{"compound": "2H-WSe2", "space_group": "P63/mmc", "method": "r²SCAN+rVV10", "VRH shear modulus G [GPa]": 37.93, "E_Hill [GPa]": 91.41, "second-order elastic constant C11 [GPa]": 203.3, "second-order elastic constant C12 [GPa]": 42.47, "second-order elastic constant C13 [GPa]": 10.78, "measured": "WSe2 (P63/mmc): Young's modulus = 258.6 GPa (monolayer)"}
{"compound": "rhombohedral chromium(III) telluride", "space_group": "R-3", "method": "PET-OMat-S (machine-learned potential)", "VRH shear modulus G [GPa]": 26.55, "E_Hill [GPa]": 63.20, "second-order elastic constant C11 [GPa]": 71.07, "second-order elastic constant C12 [GPa]": 17.10, "second-order elastic constant C13 [GPa]": 19.98, "second-order elastic constant C33 [GPa]": 51.90}
{"compound": "tetragonal CoIr2Si6", "space_group": "I4/mmm", "method": "PET-OMat-S (machine-learned potential)", "VRH shear modulus G [GPa]": 36.94, "E_Hill [GPa]": 103.0, "second-order elastic constant C11 [GPa]": 220.6, "second-order elastic constant C12 [GPa]": 99.13, "second-order elastic constant C13 [GPa]": 159.8, "second-order elastic constant C33 [GPa]": 215.3}
{"compound": "tetragonal niobium arsenide", "space_group": "I41md", "method": "PBE+D3(BJ)-ATM", "VRH shear modulus G [GPa]": 90.85, "E_Hill [GPa]": 232.2, "second-order elastic constant C11 [GPa]": 288.8, "second-order elastic constant C12 [GPa]": 155.9, "second-order elastic constant C13 [GPa]": 114.6, "second-order elastic constant C33 [GPa]": 240.3}
{"compound": "rhombohedral AlN5Sc2Y2", "space_group": "R3m", "method": "SevenNet-l3i5 (machine-learned potential)", "VRH shear modulus G [GPa]": 96.71, "E_Hill [GPa]": 246.3, "second-order elastic constant C11 [GPa]": 304.6, "second-order elastic constant C12 [GPa]": 132.2, "second-order elastic constant C13 [GPa]": 99.60, "second-order elastic constant C33 [GPa]": 359.2}
{"compound": "monoclinic BrCs2IO6", "space_group": "Cm", "method": "SevenNet-0 (machine-learned potential)", "VRH shear modulus G [GPa]": 8.38, "E_Hill [GPa]": 21.29, "Hill-averaged Poisson ratio": 0.270, "polycrystalline longitudinal elastic wave velocity vl [km/s]": 2.476, "polycrystalline transverse sound velocity [km/s]": 1.390, "θD^el [K]": 165.0}
{"compound": "tetragonal niobium nitride", "space_group": "I41md", "method": "PET-OMAD-S (machine-learned potential)", "VRH shear modulus G [GPa]": 184.1, "E_Hill [GPa]": 457.0, "second-order elastic constant C11 [GPa]": 582.4, "second-order elastic constant C12 [GPa]": 171.3, "second-order elastic constant C13 [GPa]": 152.3, "second-order elastic constant C33 [GPa]": 534.5, "measured": "NbN (phase not stated): shear modulus = 156 GPa (isotropic average); NbN (ε, hexagonal, P63/mmc): Young's modulus = 480 GPa"}
{"compound": "GeO2", "space_group": "P42/mnm", "system": "on the lattice of TiO2", "method": "MACE-MPA-0+D3(BJ) (machine-learned potential)", "VRH shear modulus G [GPa]": 106.0, "E_Hill [GPa]": 248.8, "second-order elastic constant C11 [GPa]": 179.5, "second-order elastic constant C12 [GPa]": 44.41, "second-order elastic constant C13 [GPa]": 106.7, "second-order elastic constant C33 [GPa]": 401.4, "measured": "unstrained GeO2 (P42/mnm): C11 = 337.2 GPa (single crystal, ultrasonics), C12 = 188.2 GPa (single crystal, ultrasonics), C13 = 187.4 GPa (single crystal, ultrasonics), C33 = 599.4 GPa (single crystal, ultrasonics); unstrained GeO2 (rutile, P42/mnm): shear modulus = 150.9 GPa (293 K, Hill average of single-crystal elastic constants, ultrasonic pulse); unstrained GeO2 (tetragonal, P42/mnm): Young's modulus = 378 GPa (isotropic average)"}
{"compound": "hexagonal AlBaBr2GaO3", "space_group": "P-62c", "method": "SevenNet-0 (machine-learned potential)", "VRH shear modulus G [GPa]": 20.28, "E_Hill [GPa]": 51.51, "second-order elastic constant C11 [GPa]": 117.3, "second-order elastic constant C12 [GPa]": 41.56, "second-order elastic constant C13 [GPa]": 5.71, "second-order elastic constant C33 [GPa]": 45.95}
{"compound": "Li2TiMoO6", "space_group": "R3", "method": "PET-OMAD-S+D3(BJ) (machine-learned potential)", "VRH shear modulus G [GPa]": 64.83, "E_Hill [GPa]": 165.3, "second-order elastic constant C11 [GPa]": 225.4, "second-order elastic constant C12 [GPa]": 60.15, "second-order elastic constant C13 [GPa]": 75.79, "second-order elastic constant C33 [GPa]": 230.7}
{"compound": "orthorhombic lutetium tantalate", "space_group": "Cmmm", "method": "MACE-MPA-0 (machine-learned potential)", "VRH shear modulus G [GPa]": 84.25, "E_Hill [GPa]": 218.9, "Hill-averaged Poisson ratio": 0.299, "polycrystalline longitudinal elastic wave velocity vl [km/s]": 5.724, "polycrystalline transverse sound velocity [km/s]": 3.064, "θD^el [K]": 433.9}
{"compound": "orthorhombic AlRu3", "space_group": "Immm", "method": "PET-MAD-S 1.6 (machine-learned potential)", "VRH shear modulus G [GPa]": 124.7, "E_Hill [GPa]": 319.7, "Hill-averaged Poisson ratio": 0.282, "polycrystalline longitudinal elastic wave velocity vl [km/s]": 6.359, "polycrystalline transverse sound velocity [km/s]": 3.506, "θD^el [K]": 488.4}
{"compound": "hexagonal NNaSn", "space_group": "P63mc", "method": "RPBE", "VRH shear modulus G [GPa]": 27.26, "E_Hill [GPa]": 68.17, "second-order elastic constant C11 [GPa]": 125.6, "second-order elastic constant C12 [GPa]": 27.42, "second-order elastic constant C13 [GPa]": 10.66}
{"compound": "fcc palladium", "method": "PET-OMAD-S (machine-learned potential)", "VRH shear modulus G [GPa]": 32.33, "E_Hill [GPa]": 92.18, "second-order elastic constant C11 [GPa]": 219.8, "second-order elastic constant C12 [GPa]": 198.9, "second-order elastic constant C44 [GPa]": 65.59, "measured": "shear modulus = 44 GPa (fcc), Young's modulus = 121 GPa (isotropic mean value), C11 = 227 GPa (cubic, single crystal, 298 K, adiabatic), C12 = 175.2 GPa (280 K), C44 = 71.2 GPa (fcc, 0 K)"}
{"compound": "rhombohedral PtS8Ti3", "space_group": "R-3m", "method": "PET-MAD-S 1.6 (machine-learned potential)", "VRH shear modulus G [GPa]": 29.56, "E_Hill [GPa]": 74.11, "second-order elastic constant C11 [GPa]": 103.8, "second-order elastic constant C12 [GPa]": 27.91, "second-order elastic constant C13 [GPa]": 23.24, "second-order elastic constant C33 [GPa]": 95.68}
{"compound": "rock-salt indium nitride", "space_group": "Fm-3m", "method": "DFT (PBE)", "VRH shear modulus G [GPa]": 95.32, "E_Hill [GPa]": 238.6, "second-order elastic constant C11 [GPa]": 251.6, "second-order elastic constant C12 [GPa]": 114.1, "second-order elastic constant C44 [GPa]": 118.7}